With r²SCAN, we obtain for ScMgMo (P4/nmm) a net magnetic moment μ of 0.00 μB per atom.
Calculations on BaW2TeO9 (P21) with r²SCAN yield a volume per atom of 14.1 Å^3/atom. In experiments on it, the volume is 13.97 Å³/atom (293 K, diffraction).
With r²SCAN, we obtain for YTiSbO6 (P312) a net magnetic moment μ of 0.00 μB per atom.
With HSE, we obtain for TlYTe4 (P4/nbm) a computed min. direct gap of 1.61 eV.
Calculations on RhSnTe (P21/c) with r²SCAN yield a heat of formation of -0.53 eV/atom.
Calculations on SrInBi2 (P4/mmm) with r2SCAN+rVV10 yield a volume per atom of 30.6 Å^3/atom.
Calculations on Ba2CdTe3 (Pnma) with r²SCAN yield a volume per atom of 38.3 Å^3/atom. In the lab, it shows a volume of 37.20 Å³/atom (293 K, diffraction).
With r2SCAN+rVV10, we obtain for Li2AcIn (Fm-3m) a bulk modulus B0 of 38 GPa.
With r²SCAN, we obtain for GaNb3O9 (C2/c) a shear elastic modulus of 17 GPa and a Young's modulus of 40 GPa.
Calculations on AgAlSiO4 (R3c) with PBE0 yield a computed min. direct gap of 4.98 eV, a computed energy gap including spin-orbit interaction of 4.91 eV, a calculated density of 2.95 g/cm³ and a ΔE vs. competing phases of 10 meV per atom.
With r²SCAN, we obtain for SrNb2O4 (Pbcm) a calculated density of 5.97 g/cm³, a ΔE vs. competing phases of -28 meV per atom and a cohesive energy (E_coh) of 6.61 eV/atom.
With r²SCAN, we obtain for Cr2Rh3 (Cmcm) a net magnetic moment μ of 0.00 μB per atom.